formula, space group, case, theory, remark, cell volume per atom [Å³/atom], experimental value
NaAlSe2, I4/mcm, -, GGA-PBEsol, -, 22.4, NaAlSe2 (C2/c): volume 24.88 Å³/atom (diffraction)
cupric telluride, "R3m, #160", -, MACE-MPA-0 (machine-learned potential), -, 21.9, CuTe (Pmmn): volume 21.37 Å³/atom (diffraction)
C4F12P2, "P-1, #2", at 0.5 GPa, HSE06+D3(BJ), -, 13.5, -
BGa2InSb4, "Pm, #6", +3% biaxial strain in the (001) plane, r2SCAN+D4, -, 28.4, -
Cl4CuGa, "I-4, #82", -, MACE-MPA-0 (machine-learned potential), doubtful: it relaxed to a cell whose proportions differ from the given one's by over 8%, 29.2, "Cl4CuGa (P-42c): volume 24.90 Å³/atom (288 K, diffraction)"
MgIn2GeN4, I-42m, -0.5% biaxial strain in the (100) plane, GGA-PBEsol, -, 13.5, -
BaGa3Si, "I4mm, #107", -, HSE, -, 22.0, -
AlGaSe5, I-4, at 2 GPa, r²SCAN, -, 23.6, -
Al5PSb4, "R3m, #160", at 4.5 GPa, DFT-LDA, -, 25.3, -
Al3AsInSb3, "Cm, #8", +3% biaxial strain in the (001) plane, r²SCAN, -, 30.0, -
platinum digermanide, "Pnnm, #58", -, vdW-DF3-opt2, -, 17.8, volume 17.39 Å³/atom (diffraction)
AgBaGe, "P4/nmm, #129", -, r²SCAN, -, 28.0, -